First-principles data

| Crystal | Space group | Theory | Result | experiment |
|---|---|---|---|---|
| Mg$_3$P$_2$ | Pn$\bar{3}$m | r2SCANh | average volume per atom 21 Å³ per atom | volume = 20.75 Å³/atom (diffraction) |
| CaCrO2 | P2/c | DFT-PBE | D$_{calc}$ 3.99 g/cm³; energy of cohesion 5.21 eV per atom | - |